Simulation summary

Task: estimate the rSCAN result for Pd2GeSi in Pmn21 (+1.5% biaxial strain in the (001) plane).
Answer: DOS within ~0.2 eV of EF 0.229 states/eV per atom

Q: What does SevenNet-l3i5 (machine-learned potential) give for monoclinic SnSi5C6 in Cm, No. 8 (biaxially strained by -3% in the (001) plane)?
A: The cell volume per atom is 10.8 Å^3/atom.

Q: What does DFT (PBEsol) give for CaBaS2 in R-3m?
A: The density ρ is 3.729 g/cc, the ⟨dNN⟩ is 2.944 Å, the a is 4.226 Å, the unit-cell parameter c is 20.86 Å and the ⟨d⟩ from the Ba site to its 6 NNs is 3.112 Å.

Task: estimate the DFT (PBE) result for BAl5P6 in Cm.
Answer: orientationally averaged effective hole mass (harmonic average) 0.411 m0

Q: What does DFT (PBE) give for orthorhombic MnPO4 in Cmcm, No. 63 (biaxially strained by -2% in the (001) plane)?
A: The net magnetic moment μ is 0.67 μ_B/atom.

Q: What does DFT (PBEsol) give for monoclinic TaNb2V3N6 in Pm, No. 6?
A: The DOS within ~0.4 eV of EF is 0.179 states/eV per atom.

Q: What does DFT (PBE) give for cubic GeC7 in P-43m, No. 215 (biaxially strained by -1% in the (001) plane)?
A: The CBM effective mass is 0.43 m0.

Q: What does DFT (PBEsol) give for trigonal HfRu2N3 in P-3m1, No. 164 (remark: doubtful)?
A: The E_form is -0.29 eV per atom.

Q: What does PW91 give for rhombohedral CdMnSSe in R3m, No. 160 (remark: doubtful: it includes the strain energy of another functional's geometry)?
A: The E_form is -0.41 eV per atom.

Q: What does DFT (PBEsol) give for trigonal Sn3STe2 in P-3m1, No. 164 ([0001] axis strained uniaxially by +2%)?
A: The E_strained − E_unstrained is 1.597 meV/atom and the uniaxial stress (+ tensile, − compressive) is 0.923 GPa.

Task: estimate the DFT-LDA result for cubic K2AgAlCl6 in Fm-3m, No. 225.
Answer: CBM effective mass 0.30 m0

Q: What does PBE+U give for rhombohedral RhSbCo2O6 in R3, No. 146?
A: The cell volume per atom is 11.1 Å^3/atom.

Task: estimate the DFT (PBEsol) result for rhombohedral CdTiBi2 in R3m, No. 160.
Answer: E_form 0.21 eV per atom

Q: What does HSE06@PBE give for an atomically thin sheet of PtTe2?
A: The theoretical min. direct gap is 1.374 eV.

Q: What does DFT (PBE) give for β-Ga2Se3 (biaxially strained by -0.5% in the (100) plane)?
A: The longest center-to-vertex distance in the Se coordination polyhedron is 2.509 Å and the out-of-plane strain ε⊥ for the (100) orientation is 0.188 %.

Task: estimate the DFT (PBE) result for rhombohedral ordered Cs0.5Li0.5Cl0.5Br0.5 in R3m, No. 160.
Answer: cell volume per atom 31.1 Å^3/atom

Task: estimate the DFT (PBEsol) result for tetragonal LiZnPS4 in I-4, No. 82 (biaxially strained by -1.5% in the (001) plane).
Answer: out-of-plane strain ε⊥ for the (001) orientation 1.919 %

Task: estimate the DFT (PBE) result for phenacite-type Ge3N4 (relaxed from P63) (remark: doubtful: it includes the strain energy of another functional's geometry).
Answer: ΔE relative to P63/m 0.02 meV/atom

Task: estimate the DFT-LDA result for Sn2SbI in P-6m2.
Answer: cell volume per atom 32.3 Å^3/atom

Q: What does DFT (PBEsol) give for a sheet of BO2N (-1% uniaxial strain in its plane, at right angles to a shortest lattice vector) (remark: doubtful)?
A: The VBM depth below vacuum is 7.52 eV.

Task: estimate the r2SCAN+rVV10 result for orthorhombic HfNb7N8 in Cmmm, No. 65.
Answer: DOS within ~0.4 eV of EF 0.415 states/eV per atom

Q: What does HSE06@PBE give for monoclinic LiBO2 in P21/c, No. 14 ([001] axis strained uniaxially by -2.25%)?
A: The theoretical min. direct gap is 7.644 eV.
In the lab, unstrained LiBO2 (P21/c) shows an optical gap of 7.56 eV (vacuum-UV transmission cutoff).

Task: estimate the PET-OMat-S (machine-learned potential) result for rhombohedral ZnGaAl in R-3m, No. 166.
Answer: cell volume per atom 18.5 Å^3/atom

Q: What does DFT (PBE) give for CuAu-ordered Al0.5Ga0.5As in P-4m2, No. 115 (biaxially strained by -3% in the (110) plane)?
A: The cell volume per atom is 22.8 Å^3/atom.

Task: estimate the rev-vdW-DF2 result for trigonal ordered W0.5Mo0.5S2 in P-3m1, No. 164.
Answer: CBM effective mass 0.63 m0

Q: What does MACE-MPA-0 (machine-learned potential) give for tetragonal Ba2CrSi2O8 in P4bm, No. 100 (remark: without LO-TO splitting)?
A: The maximum zone-center phonon frequency (no LO-TO splitting) is 959 cm^-1.

Q: What does DFT (PBE) give for LuPb2TaO6 in R3 (on the lattice of LaPb2TaO6)?
A: The ⟨dNN⟩ is 2.142 Å and the ⟨d⟩ from the Lu site to its 6 NNs is 2.280 Å.

Q: What does DFT (PBEsol) give for HfO2 in P21/c (on the lattice of TiO2) (remark: doubtful)?
A: The orientationally averaged effective hole mass (harmonic average) is 0.869 m0.

Task: estimate the vdW-DF-cx result for orthorhombic Y3TaO7 in Cmmm, No. 65.
Answer: orientationally averaged effective hole mass (harmonic average) 1.504 m0

Q: What does r2SCAN meta-GGA give for β-Fe2PO5 in I41/amd (+1% uniaxial strain along [110]) (remark: doubtful: the result may have an error that comes from the set-up or the analysis)?
A: The DOS within ~0.4 eV of EF is 0.134 states/eV per atom.

Task: estimate the MS2 result for W2CrO9 in P4/mmm (on the lattice of W2MoO9).
Answer: net magnetic moment μ 0.00 μ_B/atom

Task: estimate the DFT (PBEsol) result for Nb4Al3C6 in P63/mmc (on the lattice of Zr4Al3C6).
Answer: DOS within ~0.4 eV of EF 0.246 states/eV per atom